DFT results

We ran DFT (PBEsol) on Sn7Si5 (P3m1) (+2.4% uniaxial strain along [11-20]) (remark: doubtful: the k-mesh, or the interpolation on it, may be too coarse) and found that its density of states N(E) averaged over approximately EF ± 0.4 eV is 0.200 states/eV per atom.
When thiospinel CoNi2S4 (+1% equibiaxial strain in (100)) is calculated with DFT (LDA), the density of states N(E) averaged over approximately EF ± 0.4 eV is 0.581 states/eV per atom, the ΔE vs. the undeformed cell is 2.089 meV/atom and the mean in-plane stress σ∥ (positive = tensile) is 2.284 GPa.
When Ce2NbO8V (I-4, No. 82) is calculated with DFT (PBEsol) (remark: doubtful), the density of states N(E) averaged over approximately EF ± 0.4 eV is 0.837 states/eV per atom and the spin polarization around the Fermi energy is 88.39 %.
When BCoFe (Pbcm, No. 57) is calculated with revPBE, the density of states N(E) averaged over approximately EF ± 0.4 eV is 0.797 states/eV per atom, the spin polarization around the Fermi energy is -39.53 % and the maximum site-projected spin moment is 2.087 Bohr magnetons.
We ran r2SCAN+D3(BJ) on simple cubic Sb and found that its density of states N(E) averaged over approximately EF ± 0.4 eV is 0.449 states/eV per atom.
We ran DFT (PBEsol) on Ba2Ca2Cu3HgO8 (P4/mmm, No. 123) (+0.75% equibiaxial strain in (100)) and found that its density of states N(E) averaged over approximately EF ± 0.4 eV is 0.149 states/eV per atom, its ΔE vs. the undeformed cell is 0.700 meV/atom and its mean in-plane stress σ∥ (positive = tensile) is 1.214 GPa.
When Hf4N7Zr3 (R-3m, No. 166) (ε_[0001] = +0.5%, uniaxial) is calculated with DFT (PBEsol), the density of states N(E) averaged over approximately EF ± 0.4 eV is 0.301 states/eV per atom, the ΔE vs. the undeformed cell is 0.295 meV/atom and the axial stress under uniaxial loading (tensile positive) is 1.707 GPa.
When Mo2S8VW (P3m1, No. 156) (ε_[11-20] = +3%, uniaxial) is calculated with PBE+D3(BJ), the density of states N(E) averaged over approximately EF ± 0.4 eV is 0.153 states/eV per atom, the spin polarization around the Fermi energy is -24.98 %, the maximum site-projected spin moment is 0.719 Bohr magnetons, the ΔE vs. the undeformed cell is 9.036 meV/atom and the axial stress under uniaxial loading (tensile positive) is 5.620 GPa.
When CNbTa (Cm, No. 8) is calculated with WC, the density of states N(E) averaged over approximately EF ± 0.4 eV is 0.385 states/eV per atom.
We ran DFT (PBE) on Fe2MnNi7Pt2 (Pmmm, No. 47) (ε_[001] = +2%, uniaxial) and found that its density of states N(E) averaged over approximately EF ± 0.4 eV is 0.879 states/eV per atom, its spin polarization around the Fermi energy is -36.69 %, its maximum site-projected spin moment is 3.533 Bohr magnetons, its ΔE vs. the undeformed cell is 2.404 meV/atom and its axial stress under uniaxial loading (tensile positive) is 3.171 GPa.
We ran DFT (LDA) on LiGaTe2 (P4/mmm) and found that its density of states N(E) averaged over approximately EF ± 0.4 eV is 0.383 states/eV per atom.
When NSTa2 (Amm2, No. 38) (ε_[010] = -2.4%, uniaxial) is calculated with DFT (PBE), the density of states N(E) averaged over approximately EF ± 0.4 eV is 0.412 states/eV per atom.
When C14 Fe2Sc (P63/mmc, No. 194) is calculated with DFT (PBE), the density of states N(E) averaged over approximately EF ± 0.4 eV is 0.892 states/eV per atom, the spin polarization around the Fermi energy is 5.09 % and the maximum site-projected spin moment is 1.599 Bohr magnetons.
We ran DFT (r2SCAN) on B12Th (Fm-3m, No. 225) and found that its density of states N(E) averaged over approximately EF ± 0.4 eV is 0.123 states/eV per atom.
We ran rSCAN on CMn3Zn (Pm-3m, No. 221) (ferromagnetic) and found that its density of states N(E) averaged over approximately EF ± 0.4 eV is 0.588 states/eV per atom, its spin polarization around the Fermi energy is -0.02 % and its maximum site-projected spin moment is 3.021 Bohr magnetons. Experimentally, CMn3Zn (Pm-3m) has an ordered moment of 1.3 μB (powder, for Mn, 295 K, neutron diffraction).
We ran PBE+D3(BJ) on ordered NbTiSe2.5Te1.5 (Pm, No. 6) and found that its density of states N(E) averaged over approximately EF ± 0.4 eV is 0.679 states/eV per atom.
When Au2La (Imma, No. 74) is calculated with TPSS, the density of states N(E) averaged over approximately EF ± 0.4 eV is 0.714 states/eV per atom.
We ran vdW-DF-cx on Mo4S3Te5 (Pm) (+3% biaxial strain in the (001) plane) and found that its density of states N(E) averaged over approximately EF ± 0.4 eV is 0.403 states/eV per atom.
We ran DFT (PBEsol) on CuFe5Se6 (P-3m1, No. 164) (ε_[11-20] = -1%, uniaxial) and found that its density of states N(E) averaged over approximately EF ± 0.4 eV is 0.956 states/eV per atom, its spin polarization around the Fermi energy is -17.29 %, its maximum site-projected spin moment is 2.140 Bohr magnetons, its ΔE vs. the undeformed cell is 0.480 meV/atom and its axial stress under uniaxial loading (tensile positive) is -1.152 GPa.
We ran DFT (PBE) on BaIr6Si4Zr (P6/mmm, No. 191) (lattice parameters set to CaZrIr6Si4 values) and found that its density of states N(E) averaged over approximately EF ± 0.4 eV is 0.363 states/eV per atom.
We ran DFT (PBE) on ordered Zr0.5Ti0.5Si2 (C2/m, No. 12) and found that its density of states N(E) averaged over approximately EF ± 0.4 eV is 0.270 states/eV per atom.
When MoNb (I41/amd, No. 141) is calculated with DFT (LDA), the density of states N(E) averaged over approximately EF ± 0.4 eV is 0.655 states/eV per atom and the energy relative to the Cmmm ordering is 0.974 meV/atom.
When CoPdSi4 (R-3m, No. 166) is calculated with DFT (PBE), the density of states N(E) averaged over approximately EF ± 0.4 eV is 0.252 states/eV per atom.
When CuSn3Zr5 (P63/mcm, No. 193) (ε_[0001] = +3%, uniaxial) is calculated with DFT (PBEsol), the density of states N(E) averaged over approximately EF ± 0.4 eV is 0.805 states/eV per atom, the ΔE vs. the undeformed cell is 10.36 meV/atom and the axial stress under uniaxial loading (tensile positive) is 5.330 GPa.
We ran vdW-DF on Co2PdRuSi8 (P4/mmm, No. 123) (under 4 GPa pressure) and found that its density of states N(E) averaged over approximately EF ± 0.4 eV is 0.321 states/eV per atom.
We ran PBE+D3(BJ) on MoNbSe8Ta2 (Imm2, No. 44) ((010) in-plane biaxial strain of +3.6%, no out-of-plane cell relaxation) (remark: doubtful) and found that its density of states N(E) averaged over approximately EF ± 0.4 eV is 0.593 states/eV per atom.
When C4N2Ta3Ti3 (P4mm, No. 99) (applied [110]–[001] shear of +2.4%) is calculated with optB88-vdW, the density of states N(E) averaged over approximately EF ± 0.4 eV is 0.364 states/eV per atom.
When AlCo (R-3m, No. 166) (ordered C2/m structure) is calculated with optB88-vdW, the density of states N(E) averaged over approximately EF ± 0.4 eV is 0.934 states/eV per atom, the spin polarization around the Fermi energy is -29.23 % and the maximum site-projected spin moment is 0.637 Bohr magnetons.
We ran DFT (PBEsol) on Co2Ge (Pnma, No. 62) (+1% equibiaxial strain in (010)) and found that its density of states N(E) averaged over approximately EF ± 0.4 eV is 1.075 states/eV per atom, its spin polarization around the Fermi energy is -19.15 %, its maximum site-projected spin moment is 0.551 Bohr magnetons, its ΔE vs. the undeformed cell is 2.183 meV/atom and its mean in-plane stress σ∥ (positive = tensile) is 3.123 GPa.
When Mn2Ti Laves phase is calculated with DFT (r2SCAN), the density of states N(E) averaged over approximately EF ± 0.4 eV is 1.232 states/eV per atom.
When C3HfV4 (P63/mmc, No. 194) (under 7.5 GPa pressure) is calculated with DFT (r2SCAN), the density of states N(E) averaged over approximately EF ± 0.4 eV is 0.629 states/eV per atom.
When S8SnWZr2 (P3m1, No. 156) is calculated with DFT (r2SCAN), the density of states N(E) averaged over approximately EF ± 0.4 eV is 0.176 states/eV per atom.